| Compound | Space group | Case | Theory | Remark | Result |
|---|---|---|---|---|---|
| Sc3Al5O12 | Ia-3d, #230 | - | DFT-r2SCAN | - | heat of formation -3.49 eV/atom |
| Zr11C10O2 | P-3m1, #164 | - | DFT-PBEsol | - | magnetic moment 0.00 μB per atom |
| NaLaSi2Te2O12 | P312, #149 | - | r²SCAN+rVV10 | - | ρ 5.11 g/cc; energy relative to competing phases 20 meV/atom; atomization energy per atom 5.26 eV/atom |
| CrWO6(001) slab | C2/m, #12 | - | HSE06, as a correction to r²SCAN+rVV10 | - | ionization energy (HSE06) 9.74 eV; HSE06 electron affinity of the most stable surface 7.57 eV |
| FeCoPt | Imm2, #44 | - | DFT-r2SCAN | - | incompressibility 210 GPa |
| LiCa4B3N6 | Im-3m, #229 | - | DFT-r2SCAN | - | heat of formation -1.34 eV/atom |
| ScGa3N4 | Cm, #8 | - | DFT-r2SCAN | - | electronic contribution to the dielectric constant from r2SCAN 5.77 |
| Ti3Rh2Au2(001) slab | I4/mmm, #139 | slab: large | DFT-r2SCAN | - | meta-GGA (r2SCAN) adsorption energy for *H 0.30 eV |
| CsNdSe2 | R-3m, #166 | - | r²SCAN+rVV10 | 4f moments left out | magnetic moment 0.00 μB per atom |
| GdLuO3 | Pnma, #62 | - | DFT-HSE06 | - | calculated E_gap 6.08 eV |
| MoNiPd | Pmmn, #59 | - | DFT-r2SCAN | - | shear modulus 98 GPa; elastic modulus 259 GPa |
| GdBiV5O14(PO4) | P1, #1 | - | DFT-HSE06 | - | calculated E_gap 3.96 eV |
| NbRh | P4/mmm | (101) surface | DFT-r2SCAN | - | specific surface energy 2.38 J/m2 |
| Bi2GeO4(SO4) | I-4, #82 | - | DFT-HSE06 | - | magnetic moment 0.00 μB per atom |
| KNaIn2S4 | R-3m, #166 | - | the study of doping limits (r²SCAN, against HSE06's band edges) | - | p-type doping limit relative to the valence band maximum 0.70 eV; n-type doping limit below the CBM 0.60 eV |
| Sr3La(BO3)3 | R-3 | - | an estimate of Ce³⁺'s light (r²SCAN+U ΔSCF and a learned potential's force constants) | - | estimated Stokes shift of the Ce³⁺ emission 0.39 eV; estimated FWHM of each of the two Ce³⁺ emission bands at 300 K 280 meV |